Simulation summary

| Formula | Symmetry | System | Theory | Remark | Result | experimental value |
|---|---|---|---|---|---|---|
| keatite (SiO2) | P43212 | - | HSE06 | - | theoretical widest gap near the Fermi level 7.564 eV; theoretical gap between filled and empty levels 7.564 eV | SiO2 (amorphous, fused silica): band gap = 9.0 eV (298 K) |
| Sr3TiO5 | I4/mcm | V substituting for Ti, 1 in 4 | r2SCAN50 | - | theoretical widest gap near the Fermi level 7.003 eV; theoretical gap between filled and empty levels 7.003 eV; net spin moment of the cell 1 μB; largest spin moment on one atom 0.796 μB | - |
| monoclinic BiO2 | C2/c | P replacing Bi (P_Bi) (6-fold site), on 1 of 12 sublattice sites | HSE06 | - | theoretical widest gap near the Fermi level 2.094 eV; theoretical gap between filled and empty levels 2.094 eV | undoped BiO2 (monoclinic, C2/c): optical gap = 2.0 eV (powder, UV-Vis diffuse reflectance) |
| Ag3PSe4 | Pmn21 | Au substituting for P, 1 in 4 | HSE06 | - | theoretical widest gap near the Fermi level 0.545 eV; theoretical gap between filled and empty levels 0.146 eV | - |
| tetragonal CdSiP2 | I-42d | Fe replacing Si (Fe_Si), on 1 of 8 sublattice sites | PBEsol | doubtful | theoretical widest gap near the Fermi level 0.251 eV | undoped CdSiP2 (I-42d): band gap = 2.2 eV |
| tetragonal Ba2OTe | P4/nmm | P replacing O (P_O), on 1 of 8 sublattice sites | PBEsol | doubtful | theoretical widest gap near the Fermi level 0.544 eV | undoped Ba2OTe (P4/nmm): band gap = 2.93 eV (single crystal, optical absorption edge) |
| rhombohedral MgZn6Se7 | R3m | neutral Zn vacancy (V_Zn) (site 3 of 6), simulation box of 42 atoms | HSE06 | - | theoretical widest gap near the Fermi level 2.043 eV; theoretical gap between filled and empty levels 0.000 eV | - |
| tetragonal In4Al3N7 | I-4m2 | - | HSE06 | - | theoretical widest gap near the Fermi level 1.903 eV; theoretical gap between filled and empty levels 1.903 eV | - |
| orthorhombic Mg2SiO4 | Cmc21 | Nb replacing Mg (Nb_Mg) (4-fold site), on 1 of 12 sublattice sites | r2SCAN | - | theoretical widest gap near the Fermi level 4.139 eV; theoretical gap between filled and empty levels 0.495 eV | undoped Mg2SiO4 (forsterite, Pnma): band gap = 8.4 eV (single crystal) |
| thortveitite-type Y2Si2O7 | - | Re replacing Si (Re_Si), on 1 of 6 sublattice sites | GW (G0W0@r2SCAN) | - | theoretical widest gap near the Fermi level 3.016 eV; theoretical gap between filled and empty levels 2.705 eV | - |
| gamma-GaSe | - | Fe replacing Se (Fe_Se) (site 2 of 2), on 1 of 14 sublattice sites | TM | doubtful: the moment doesn't fit the electron count, so bands are partly filled on this k-mesh | theoretical widest gap near the Fermi level 0.504 eV; theoretical gap between filled and empty levels 0.000 eV | undoped GaSe (R3m): band gap = 2.0 eV |
| tetragonal Ag4Br3I | I-42m | neutral Br-on-I antisite (Br_I), simulation box of 32 atoms | RS-DDH | - | theoretical widest gap near the Fermi level 2.803 eV; theoretical gap between filled and empty levels 2.803 eV | undoped AgBr0.75I0.25 (alloy, Fm-3m): band gap = 2.45 eV (4.2 K, analysis of the indirect optical absorption edge) |
| stannite Cu2HgGeS4 | I-42m | Re substituting for Cu, 1 in 8 | HSE06 | doubtful: the moment doesn't fit the electron count, so bands are partly filled on this k-mesh | theoretical widest gap near the Fermi level 0.413 eV; theoretical gap between filled and empty levels 0.000 eV; net spin moment of the cell 1 μB; largest spin moment on one atom 0.489 μB | undoped Cu2HgGeS4 (high-temperature orthorhombic, Pmn21): band gap = 1.6 eV |
| chalcopyrite MgSiAs2 | - | Fe replacing Si (Fe_Si), on 1 of 8 sublattice sites | r2SCAN | - | theoretical widest gap near the Fermi level 0.618 eV; theoretical gap between filled and empty levels 0.000 eV | undoped MgSiAs2 (I-42d): band gap = 1.83 eV |
| orthorhombic Sr2SiS4 | Ama2 | neutral Si vacancy (V_Si), simulation box of 28 atoms | DSH | - | theoretical widest gap near the Fermi level 3.504 eV; theoretical gap between filled and empty levels 3.504 eV | Sr2SiS4 (P21/m): optical gap = 4.35 eV (roughly, the onset of absorption, at an unstated temperature, by diffuse reflectance, on a powder) |
| rhombohedral Mg2ScBiO6 | R3 | Sb replacing Bi (Sb_Bi), on 1 of 4 sublattice sites | optB86b-vdW | - | theoretical widest gap near the Fermi level 2.241 eV; theoretical gap between filled and empty levels 2.241 eV | - |
| tetragonal Rb2TeO4 | I4/mmm | - | r2SCAN+D3(BJ) | - | theoretical widest gap near the Fermi level 1.911 eV; theoretical gap between filled and empty levels 1.911 eV | - |
| rocksalt GaN | - | B replacing Ga (B_Ga), on 1 of 27 sublattice sites | PBEsol0 | - | theoretical widest gap near the Fermi level 2.670 eV; theoretical gap between filled and empty levels 2.670 eV | undoped GaN (2H, P63mc): band gap = 3.44 eV (direct) |
| rhombohedral La2YLuO6 | R3 | neutral La vacancy (V_La) (site 1 of 2), simulation box of 30 atoms | r2SCAN | - | theoretical widest gap near the Fermi level 4.103 eV; theoretical gap between filled and empty levels 0.000 eV | - |
| Ca2LaNbO6 | R3 | Hf substituting for Nb, 1 in 4 | PBEsol | - | theoretical widest gap near the Fermi level 3.704 eV; theoretical gap between filled and empty levels 0.000 eV | - |
| trigonal Mg4Zn11FeSe8Te8 | P3m1 | - | HSE06 | doubtful | theoretical widest gap near the Fermi level 1.598 eV | - |
| monoclinic HPbSeBr | C2/m | I replacing Br (I_Br), on 1 of 6 sublattice sites | GW (G0W0@r2SCAN) | - | theoretical widest gap near the Fermi level 2.543 eV; theoretical gap between filled and empty levels 2.543 eV | - |
| tetragonal GaAl4Sb5 | I-4 | - | AK13 | - | theoretical widest gap near the Fermi level 1.887 eV; theoretical gap between filled and empty levels 1.887 eV | Al0.8Ga0.2Sb (alloy, F-43m): band gap = 1.49 eV (300 K, cast ingot, p-type 8.6e17 to 2.8e18 cm-3, optical) |
| orthorhombic RbAgZnS2 | Cmme | neutral Zn vacancy (V_Zn), simulation box of 40 atoms | HSE06 | doubtful: the moment doesn't fit the electron count, so bands are partly filled on this k-mesh | theoretical widest gap near the Fermi level 2.730 eV; theoretical gap between filled and empty levels 0.000 eV; net spin moment of the cell 1 μB; largest spin moment on one atom 0.060 μB | undoped RbAgZnS2 (alloy, I4/mmm): band gap = 2.05 eV (UV-vis diffuse reflectance) |
| tetragonal MgBeSe2 | I-42d | Sb replacing Se (Sb_Se), on 1 of 16 sublattice sites | PBEsol | - | theoretical widest gap near the Fermi level 1.424 eV; theoretical gap between filled and empty levels 0.000 eV | - |
| Hg2Mo2O7 | P2/c | W substituting for Mo, 1 in 8 | HSE06 | - | theoretical widest gap near the Fermi level 3.127 eV; theoretical gap between filled and empty levels 3.127 eV | - |
| tetragonal CdZnO2 | P-4m2 | neutral O vacancy (V_O) (next to 4 Cd), simulation box of 32 atoms | B1WC | - | theoretical widest gap near the Fermi level 1.869 eV; theoretical gap between filled and empty levels 1.869 eV | - |
| orthorhombic LaGaO3 | Pnma | Ti substituting for La, 1 in 8 | RS-DDH | doubtful | theoretical widest gap near the Fermi level 3.496 eV | undoped LaGaO3 (Pnma): band gap = 4.4 eV |
| K3ReC4N4O2 | P-1 | Ga substituting for C (site 1 of 2), 1 in 8 | HISS | - | theoretical widest gap near the Fermi level 3.140 eV; theoretical gap between filled and empty levels 3.140 eV; net spin moment of the cell 1 μB; largest spin moment on one atom 0.648 μB | - |
| 3R-CuInO2 | - | Hf replacing In (Hf_In), on 1 of 7 sublattice sites | HSE06 | - | theoretical widest gap near the Fermi level 1.524 eV; theoretical gap between filled and empty levels 0.000 eV | - |
| cubic Cs2UBr6 | Fm-3m | - | HSE06 | doubtful | theoretical widest gap near the Fermi level 3.019 eV | - |
| Cs2PdSeTe | Cm | As substituting for Te, 1 in 7 | PBEsol | doubtful | theoretical widest gap near the Fermi level 0.495 eV | - |